Task: estimate the r2SCAN result for Fe3 Ni1 P2 in Pmc2_1.
Answer: G-modulus 98.2 GPa, Young's modulus of elasticity 256 GPa, Poisson ratio 0.30, crystal density 7.29 g/cm^3, incompressibility K 213 GPa and AU 0.13

Task: estimate the r2SCAN result for Hf1 O6 Sr2 Ta1 in Fm-3m.
Answer: G-modulus 90.6 GPa, Young's modulus of elasticity 234 GPa, Poisson ratio 0.29, crystal density 7.75 g/cm^3, incompressibility K 186 GPa and AU 0.90

Q: What does r2SCAN give for Al2 Bi1 Ca5 in I4/mcm?
A: The G-modulus is 19.8 GPa, the Young's modulus of elasticity is 49.0 GPa, the Poisson ratio is 0.24, the crystal density is 3.07 g/cm^3, the incompressibility K is 30.7 GPa and the AU is 0.91.

Task: estimate the r2SCAN result for Pd2 Pt7 Sr3 in R-3m.
Answer: G-modulus 60.0 GPa, Young's modulus of elasticity 158 GPa, Poisson ratio 0.32, crystal density 13.3 g/cm^3, incompressibility K 143 GPa and AU 0.16

Task: estimate the r2SCAN result for CuHg2GaS4 in I-4.
Answer: G-modulus 24.0 GPa, Young's modulus of elasticity 64.6 GPa, Poisson ratio 0.35, crystal density 6.26 g/cm^3, incompressibility K 69.9 GPa and AU 1.0

Q: What does r2SCAN give for La2MgSnN in P4/mmm?
A: The G-modulus is 46.7 GPa, the Young's modulus of elasticity is 116 GPa, the Poisson ratio is 0.24, the crystal density is 6.06 g/cm^3, the incompressibility K is 73.9 GPa and the AU is 0.71.

Q: What does r2SCAN give for Mg2 N2 Zn1 in I4/mmm?
A: The G-modulus is 63.4 GPa, the Young's modulus of elasticity is 162 GPa, the Poisson ratio is 0.28, the crystal density is 3.97 g/cm^3, the incompressibility K is 118 GPa and the AU is 2.3.

Q: What does r2SCAN give for B2 Cr1 Mg2 Rh5 in P4/mbm?
A: The G-modulus is 91.0 GPa, the Young's modulus of elasticity is 235 GPa, the Poisson ratio is 0.29, the crystal density is 8.26 g/cm^3, the incompressibility K is 184 GPa and the AU is 0.19.

Task: estimate the r2SCAN result for Rh9 Sc1 Zr2 in P4/mmm.
Answer: G-modulus 109 GPa, Young's modulus of elasticity 281 GPa, Poisson ratio 0.29, crystal density 10.6 g/cm^3, incompressibility K 221 GPa and AU 0.54

Q: What does r2SCAN+U give for H2 O6 P2 Rb1 V1 in Cmc2_1?
A: The G-modulus is 27.5 GPa, the Young's modulus of elasticity is 70.0 GPa, the Poisson ratio is 0.27, the crystal density is 3.11 g/cm^3, the incompressibility K is 37.1 GPa and the AU is 3.4.

Q: What does r2SCAN give for CsCl-type TbTl?
A: The G-modulus is 19.7 GPa, the Young's modulus of elasticity is 53.3 GPa, the Poisson ratio is 0.35, the crystal density is 11.2 g/cm^3, the incompressibility K is 61.0 GPa and the AU is 3.2.

Q: What does r2SCAN give for MnNiRuGa in F-43m?
A: The G-modulus is 91.4 GPa, the Young's modulus of elasticity is 237 GPa, the Poisson ratio is 0.30, the crystal density is 9.25 g/cm^3, the incompressibility K is 194 GPa and the AU is 0.63.

Task: estimate the r2SCAN result for Pd3 Pt3 Zn2 in Pmmm.
Answer: G-modulus 48.3 GPa, Young's modulus of elasticity 134 GPa, Poisson ratio 0.39, crystal density 14.7 g/cm^3, incompressibility K 201 GPa and AU 1.1

Q: What does r2SCAN+rVV10 give for H6 O16 S4 Yb1 in P-1?
A: The G-modulus is 9.7 GPa, the Young's modulus of elasticity is 24.8 GPa, the Poisson ratio is 0.28, the crystal density is 2.94 g/cm^3, the incompressibility K is 15.5 GPa and the AU is 3.8.

Experiment gives Ba1 O3 Sn1 (Pm-3m) a Young's modulus of 244 GPa (powder, ultrasonic pulse-echo) and a density of 7.24 g/cm³. Experiment gives Ba1 O3 Sn1 (cubic, Pm-3m) a shear modulus of 99.9 GPa (ceramic, 298 K, about 95% dense), a Poisson's ratio of 0.22 (ceramic, 298 K, about 95% dense, derived from measured E and G) and a bulk modulus of 146 GPa (ceramic).
Task: estimate the r2SCAN result for Ba1 O3 Sn1 in Pnma.
Answer: G-modulus 25.5 GPa, Young's modulus of elasticity 67.3 GPa, Poisson ratio 0.32, crystal density 5.52 g/cm^3, incompressibility K 56.9 GPa and AU 1.7

Q: What does r2SCAN+rVV10 give for Co1 Pt2 Te6 in P-31m?
A: The G-modulus is 35.7 GPa, the Young's modulus of elasticity is 88.7 GPa, the Poisson ratio is 0.24, the crystal density is 9.28 g/cm^3, the incompressibility K is 48.1 GPa and the AU is 2.0.